{"formula": "Al₅Sb₄Bi", "sg": "I4̄m2, tetragonal", "case": "selenium substituting for bismuth, site fraction 1/5", "xc": "PBE", "theoretical widest gap near the Fermi level [eV]": 0.781, "theoretical gap between filled and empty levels [eV]": 0.000}
{"formula": "Mo₅W₃N₈", "sg": "P3m1, trigonal", "case": "oxygen substituting for nitrogen (site 5 of 8), with 4.17% oxygen", "xc": "AM05", "density of states within about 0.4 eV of the Fermi level [states/eV per atom]": 0.424}
{"formula": "TaTiGe₂Si₂", "sg": "C2, monoclinic", "case": "(100) face, 6.4-Å-thick slab", "xc": "PBE", "work function [eV]": 4.08}
{"formula": "GaInTe₂", "sg": "P6̄m2, hexagonal", "case": "lead substituting for indium, site fraction 1/8", "xc": "MACE-MPA-0+D3(BJ) (machine-learned potential)", "substitution energy [eV]": 0.65}
{"formula": "Al₂InP₂As", "sg": "P3m1, trigonal", "case": "(112̄0) face, 6.0-Å-thick slab", "xc": "PET-MAD-S 1.6 (machine-learned potential)", "surface energy [J/m2]": 0.87}
{"formula": "SnGeSSe", "sg": "R3m, rhombohedral", "case": "(112̄0) face, 6.0-Å-thick slab", "xc": "HSE06@PBE", "electron affinity [eV]": 3.85}
{"formula": "CaF₂", "sg": "Fm3̄m, cubic", "expt.": "volume = 13.59 Å³/atom (diffraction)", "xc": "MACE-MPA-0 (machine-learned potential)", "volume [Å³/atom]": 14.1}
{"formula": "AlGaAsSb", "sg": "R3m, rhombohedral", "case": "neutral gallium vacancy defect, 28-atom supercell, referenced to the pure elements", "xc": "PW91", "remark": "doubtful: it includes the strain energy of another functional's geometry", "defect formation energy [eV]": 2.07}
{"formula": "In₂NSb", "sg": "R3m, rhombohedral", "case": "(112̄0) face, 5.8-Å-thick slab", "xc": "PBEsol", "surface energy [J/m2]": 0.40}
{"formula": "Al₂GaP₃", "sg": "P3m1, trigonal", "case": "(112̄0) face, 5.8-Å-thick slab", "xc": "PBEsol", "electron affinity [eV]": 5.21}
{"formula": "CdZnO₂", "sg": "P4/mmm, tetragonal", "case": "(110) face, 4.5-Å-thick slab", "xc": "r2SCAN", "theoretical smallest direct gap [eV]": 2.111}
{"formula": "rock-salt ZrN", "sg": "Fm3̄m, cubic", "case": "neutral nitrogen interstitial, N-rich case, periodic cell with 32 atoms", "xc": "r2SCAN", "defect formation energy [eV]": 2.61}
{"formula": "Cd₂MgS₃", "sg": "Pmn2₁, orthorhombic", "case": "(100) face, 6.1-Å-thick slab", "xc": "PBEsol", "surface energy [J/m2]": 0.53}
{"formula": "AlBN₂", "case": "2D sheet", "xc": "PBE", "electron affinity [eV]": 1.96}
{"formula": "rutile CrO₂", "sg": "P4₂/mnm, tetragonal", "case": "neutral chromium vacancy defect, 24-site supercell", "xc": "PBEsol", "mean outward shift of the defect site's first shell of neighbours [Å]": 0.172, "largest shift of a host atom [Å]": 0.224}
{"formula": "AgCo", "sg": "P6̄m2, hexagonal", "case": "(112̄0) face, 4.1-Å-thick slab", "xc": "PBE", "density of states within about 0.2 eV of the Fermi level [states/eV per atom]": 0.966, "spin polarisation near the Fermi level [%]": -60.86, "largest spin moment on one atom [μB]": 1.897}